Calculated properties

r2SCAN+rVV10 run on Ca3Al3N5 in P-1 finished: formation energy = -1.45 eV/atom
r2SCAN+rVV10 run on Al2Te2Se in Cc, No. 9 finished: bulk modulus = 30 GPa
r2SCAN+rVV10 run on Ag2ZnIn2S5 (silver zinc indium sulfide) in C2221, No. 20 finished: shear modulus = 16 GPa, Young's modulus = 46 GPa
Boltzmann equation in r2SCAN, with Ag's mass set to 63.5 run on AgZn2InTe4 (silver zinc indium telluride) in I-42m, No. 121, temperature: 300, mass of: Ag, mass: 63.5 finished: share of the lattice thermal conductivity that is tunnelling between modes at 300 K by the Boltzmann equation in r2SCAN, with one element's mass changed = 1.77 %, share of the heat-carrying phonons' scattering that is by four-phonon collisions at 300 K by the Boltzmann equation in r2SCAN, with one element's mass changed = 22.7 %, free path beyond which half of the heat is carried at 300 K by the Boltzmann equation in r2SCAN, with one element's mass changed = 115.3 nm, lattice thermal conductivity along a at 300 K by the Boltzmann equation in r2SCAN, with one element's mass changed = 5.13 W/(m K), lattice thermal conductivity along b at 300 K by the Boltzmann equation in r2SCAN, with one element's mass changed = 5.13 W/(m K), lattice thermal conductivity along c at 300 K by the Boltzmann equation in r2SCAN, with one element's mass changed = 4.86 W/(m K)
r²SCAN run on HoBiS3 (holmium bismuth sulfide) in Pnma, No. 62 (remark: 4f moments left out) finished: net magnetic moment = 0.00 μB/atom
r²SCAN run on Sc2HfN in P63/mmc finished: root-mean-square Fermi velocity = 2.03 10⁵ m/s, plasma frequency along a = 2.33 eV, plasma frequency along b = 2.33 eV, plasma frequency along c = 1.75 eV
AMSET without the carriers' screening of phonons (r2SCAN's bands fitted to HSE06's, with spin-orbit coupling) run on hexagonal yttrium indium oxide in P63cm, No. 185 finished: share of polar phonons in the pure crystal's scattering of electrons at 900 K = 99 %, ratio of the best axis's peak power factor with electrons at 900 K by AMSET to the worst axis's at that doping = 1.1, peak power factor with electrons at 900 K by AMSET along the best axis = 2.5 μW/(cm K²), conductivity with 10¹⁹ electrons per cm³ at 900 K by AMSET = 15 S/cm, mobility with 10¹⁹ electrons per cm³ at 900 K by AMSET = 9 cm²/(V s)
r²SCAN run on BaPt in P63/mmc finished: calculated band gap = 0.00 eV
r²SCAN run on Ni9SiSb2 in R-3m finished: bulk modulus = 199 GPa
r2SCAN+rVV10 run on CsTbO2 (cesium terbium oxide) in P63/mmc, No. 194 (remark: 4f moments left out) finished: net magnetic moment = 0.00 μB/atom
r²SCAN run on YInS3 (yttrium indium sulfide) in Pnma, No. 62 finished: density = 4.73 g/cm³, energy above competing phases = 84 meV/atom, cohesive energy = 4.58 eV/atom
r²SCAN run on TiV3Ga2C2 (titanium vanadium gallium carbide) in P3m1, No. 156 finished: bulk modulus = 181 GPa
Meep, on r2SCAN run on Hf3AsN in Cmcm, No. 63 finished: wire-grid extinction ratio at 365 nm = 23.0 dB, wire-grid transmittance at 365 nm = 65 %
r²SCAN run on ScFeCo2 in Fm-3m, (110) surface finished: surface energy = 2.05 J/m2
Boltzmann equation in PET-MAD, on a structure that the potential relaxed and DFT didn't run on Mg2GaPN4 in Pmn21, No. 31, temperature: 300 finished: mean lattice thermal conductivity at 300 K by the Boltzmann equation in a learned potential = 39.99 W/(m K), lattice thermal conductivity in its best direction at 300 K by the Boltzmann equation in a learned potential = 46.14 W/(m K), lattice thermal conductivity in its worst direction at 300 K by the Boltzmann equation in a learned potential = 32.17 W/(m K), ratio of the best direction's lattice thermal conductivity to the worst's at 300 K by the Boltzmann equation in a learned potential = 1.43, mean lattice thermal conductivity with one isotope of each element at 300 K by the Boltzmann equation in a learned potential = 41.31 W/(m K), mean width of the phonons, as a share of their frequency, at 300 K by the Boltzmann equation in a learned potential = 0.58 %
r2SCAN, from the Fermi surface run on Pd2NbAl in P4/mmm finished: mean plasma frequency = 5.92 eV
r²SCAN run on Y3Rh6Ga5 intermetallic in Pmmn, No. 59 finished: density = 8.59 g/cm³, energy above competing phases = 0 meV/atom, cohesive energy = 5.13 eV/atom, states at Fermi level = 0.35 per eV per atom
r²SCAN run on YRuGa3 intermetallic in Pm-3m, No. 221 finished: formation energy = -0.63 eV/atom
Boltzmann equation in r2SCAN+rVV10 run on AgGaSnSe4 (silver gallium tin selenide) in I-4, No. 82 finished: share of the lattice thermal conductivity that is tunnelling between modes at 300 K by the Boltzmann equation in r2SCAN = 2.84 %, ratio of the best direction's lattice thermal conductivity to the worst's at 300 K by the Boltzmann equation in r2SCAN = 1.10, lattice thermal conductivity in its worst direction at 300 K by the Boltzmann equation in r2SCAN = 2.02 W/(m K), mean width of the phonons, as a share of their frequency, at 300 K by the Boltzmann equation in r2SCAN = 1.98 %, mean lattice thermal conductivity at 300 K by the Boltzmann equation in r2SCAN = 2.09 W/(m K), mean lattice thermal conductivity in r2SCAN with dispersion forces at 300 K in grains of 20 nm = 0.728 W/(m K)
r2SCAN+rVV10 run on ordered Bi2Te2.5Se0.5 in R-3m, No. 166 finished: density = 7.58 g/cm³, energy above competing phases = -1 meV/atom, cohesive energy = 2.85 eV/atom
DD-r2SCANH with spin-orbit coupling run on Ca4ZrN4 in P-1 finished: excess of the least direct gap over the band gap by DD-r2SCANH = 0.09 eV
r2SCAN+rVV10 run on CoSeBr in Pmmn, No. 59 (remark: the magnetic order is undecided) finished: net magnetic moment = 0.01 μB/atom
r²SCAN run on BaIn2O4 in P63, (10-12) surface (remark: perhaps lowered by a distortion) finished: surface energy = 0.92 J/m2
an index that was given by hand run on CuIn3As2Se2 in P-4m2, gap: HSE06 (remark: with an index that was given by hand) finished: mask's difference in best focus between two pitches = 18.2 nm, thickness for an optical density of 3 at 193 nm = 54 nm, contrast of the mask's dense lines = 93.1 %, film's refractive index n at 193 nm = 0.48, film's extinction coefficient k at 193 nm = 2.17
r2SCAN+U+rVV10 run on VB2O4 in P21/c, No. 14 finished: largest atomic moment = 2.23 μB, magnetisation = 0.00 T, lead of parallel spins over the best other order = -11 meV per magnetic atom
Boltzmann equation in PET-MAD, on a structure that the potential relaxed and DFT didn't run on Ca3CdO4 (calcium cadmium oxide) in Pmmn, No. 59, temperature: 300 finished: mean lattice thermal conductivity at 300 K by the Boltzmann equation in a learned potential = 15.69 W/(m K), lattice thermal conductivity in its best direction at 300 K by the Boltzmann equation in a learned potential = 26.55 W/(m K), lattice thermal conductivity in its worst direction at 300 K by the Boltzmann equation in a learned potential = 9.70 W/(m K), ratio of the best direction's lattice thermal conductivity to the worst's at 300 K by the Boltzmann equation in a learned potential = 2.74, mean lattice thermal conductivity with one isotope of each element at 300 K by the Boltzmann equation in a learned potential = 15.92 W/(m K), mean width of the phonons, as a share of their frequency, at 300 K by the Boltzmann equation in a learned potential = 1.94 %
HSE06+D3 run on tin diselenide in Fdd2, No. 43 finished: volume = 32.3 Å³/atom; vs measured: SnSe2 (P-3m1): volume 25.74 Å³/atom (diffraction)
r²SCAN run on A15 Nb3Si in Pm-3n, (111) surface finished: surface energy = 2.16 J/m2
r²SCAN run on CuCd2GaTe4 in I-4 finished: electronic permittivity = 9.39
r²SCAN run on gold in Pm-3n, No. 223 finished: formation energy = 0.12 eV/atom
r²SCAN run on Cu2InBSe4(100) in I-4, No. 82 finished: surface energy = 0.62 J/m2
r²SCAN run on Nb7Rh intermetallic in R-3m, No. 166 finished: formation energy = -0.16 eV/atom